Simulation summary

Na3Ag2 (P4/mmm), at 2 GPa by MACE-MPA-0 (machine-learned potential) -> atomic volume 23 Å3/atom
cubic barium titanate by DFT-LDA -> atomic volume 12 Å3/atom; vs experiment: volume 12.86 Å³/atom (diffraction)
CuMnO$_2$ (#123) by DFT (PBEsol) (remark: doubtful: it includes the strain energy of another functional's geometry) -> ΔH$_f$ -1.0 eV atom⁻¹
N$_6$Nb$_5$Zr (#164) by DFT (PBE) -> mass density 8.055 g/cm3, mean nearest-neighbour (NN) spacing 2.215 Å, unit cell dimension a 3.150 Å, length of lattice vector c 15.35 Å, mean bond length between the Nb site and its 6 nearest neighbours 2.215 Å
Pb2ZrSnO6 (Fm-3m), at 2.5 GPa by DFT (PBEsol) -> atomic volume 14 Å3/atom
rutile SnO2 (P42/mnm), +1.2% shear strain between [100] and [001] by rigid-ion Morse (force field) (remark: without LO-TO splitting) -> highest-frequency Γ mode without LO–TO splitting 857 1/cm; vs experiment: unstrained SnO2 (rutile, P42/mnm): highest zone-centre phonon 782 cm⁻¹ (single crystal, B2g)
C$_2$GePb$_3$ (#119) by revPBE -> ΔH$_f$ 1.1 eV atom⁻¹
Mn3Ir (P63/mmc), +3% uniaxial strain along [1-100] by DFT (PBE) -> electronic DOS in a window of about ±0.2 eV centered on the Fermi energy 1.098 states/eV per atom, energy difference ΔE with respect to the unstrained lattice 11.09 meV per atom, σ (uniaxial, tension positive) 10.45 GPa
LaNiInGa (Cmmm) by MACE-MPA-0 (machine-learned potential) -> softest optical mode frequency at q = 0 (negative if unstable) 57.60 1/cm
CGeSn$_2$ (#115), ε$_{biax}$ = +1% in the (001) plane by DFT (PBE) -> mean carrier speed at the Fermi energy 3.616 10⁵ m/s, energy difference ΔE with respect to the unstrained lattice 1.090 meV per atom, direction-averaged in-plane stress σ$_{ip}$ (positive for tension) 1.027 GPa
Fe$_3$LaSi$_2$ (#191) by DFT (PBEsol) -> ΔH$_f$ -0.5 eV atom⁻¹
fcc palladium by DFT (PBE) -> atomic volume 15 Å3/atom; vs experiment: volume 14.75 Å³/atom (diffraction)
PtRh (#187), at a pressure of 8 GPa by DFT-LDA -> electronic DOS in a window of about ±0.2 eV centered on the Fermi energy 1.865 states/eV per atom, mean carrier speed at the Fermi energy 3.396 10⁵ m/s
Ga$_2$SSe (#186), ε$_{biax}$ = -1.5% in the (0001) plane by r2SCAN+D3(BJ) -> (0001) out-of-plane strain 0.724 %
AgCuPt (#44), at a pressure of 3 GPa by rSCAN -> atomic volume 15 Å3/atom
Al$_2$BiLaO$_6$ (#123) by SevenNet-0 (machine-learned potential) -> ΔH$_f$ -2.7 eV atom⁻¹
wurtzite InN (P63mc), -1.5% uniaxial strain along [0001], other dimensions held by DFT-LDA (remark: doubtful: the gap is so narrow that the bands may be crossed or inverted) -> calculated minimum direct band gap 0.026 eV; vs experiment: unstrained InN (P63mc): band gap 0.7 eV (photoluminescence)
CuGaO$_4$Si (#9), ε$_{biax}$ = +1.5% in the (001) plane by HSE06+D4 -> calculated bandgap energy 1.8 eV
TiMo5 (P4/mmm), +2% uniaxial strain along [100] by DFT (PBE) -> calculated bandgap energy 0.0 eV
D022 tantalum trialuminide (#139) by DFT (PBEsol) -> electronic DOS in a window of about ±0.2 eV centered on the Fermi energy 0.159 states/eV per atom, mean carrier speed at the Fermi energy 3.482 10⁵ m/s, direction-averaged ω$_p$ 1.964 eV, basal-plane Drude plasma energy ħω_p 1.918 eV, Drude plasma frequency for light polarized along c 2.053 eV, mean ρ$_0$ × λ over crystal directions 49.82 10⁻¹⁶ Ω m²
GeO$_4$Si (#18), ε$_{biax}$ = -1.2% in the (100) plane by PET-OMAD-S (machine-learned potential) -> energy difference ΔE with respect to the unstrained lattice 4.182 meV per atom, direction-averaged in-plane stress σ$_{ip}$ (positive for tension) -6.718 GPa
O$_6$RuSr$_2$Zr (#53) by revTPSS -> net magnetization 0.2 μ_B/atom
Co$_3$GeSi$_2$SnV$_3$ (#6) by DFT (PBEsol) -> atomic volume 14 Å3/atom
IMgNZn (#160), at a pressure of 16 GPa by DFT (PBE) -> relative volume variation -15.52 %
CoO$_6$Sr$_2$Ti (#123), +1.5% uniaxial deformation along [001] by DFT (PBEsol) -> electronic DOS in a window of about ±0.2 eV centered on the Fermi energy 0.458 states/eV per atom, spin polarization near E$_F$ -88.44 %, σ (uniaxial, tension positive) 3.037 GPa
TaNbV (Imma), -2.25% biaxial strain in the (001) plane by PET-OMat-S (machine-learned potential) -> atomic volume 17 Å3/atom
CuInTe2, sheet by HSEsol -> calculated bandgap energy 1.5 eV
rhombohedral aluminum carbide, ε$_{biax}$ = +0.8% in the (0001) plane by PBE+D3 -> atomic volume 12 Å3/atom; vs experiment: unstrained Al4C3 (R-3m): volume 11.42 Å³/atom (diffraction)
BiTeCl (P63mc), +4.5% biaxial strain in the (0001) plane, other dimensions held by PBE+D3(BJ) (remark: doubtful) -> total (electronic + ionic) dielectric constant 28
LaGa3 (Pm-3m) by LDA+U -> atomic volume 21 Å3/atom
delafossite CoO$_2$Pd (#166), ε$_{biax}$ = -1% in the (0001) plane by PET-OMAD-S (machine-learned potential) -> energy difference ΔE with respect to the unstrained lattice 2.373 meV per atom, direction-averaged in-plane stress σ$_{ip}$ (positive for tension) -3.836 GPa
Si2GeSn (P3m1) by DFT (PBE) -> unit cell dimension a 4.113 Å, length of lattice vector c 6.796 Å, mass density 4.128 g/cm3, mean nearest-neighbour (NN) spacing 2.484 Å, min. Ge–1NN distance 2.439 Å, first-shell Ge bond distance (max.) 2.493 Å